Computed values

LDA+U gives sodium magnesium manganese oxide (Na$_{2}$MgMn$_{3}$O$_{8}$) [R$\bar{3}$m] a hole mass (harmonic mean over directions) of 3.063 m_e and a largest spin moment on one atom of 3.123 μB.
GGA-PBEsol predicts that magnesium zinc oxide (MgZnO$_{2}$) [Cm] has a computed band gap of 1.79 eV. When MgZnO2 (alloy, P63mc) is measured, the band gap is 4.5 eV (film).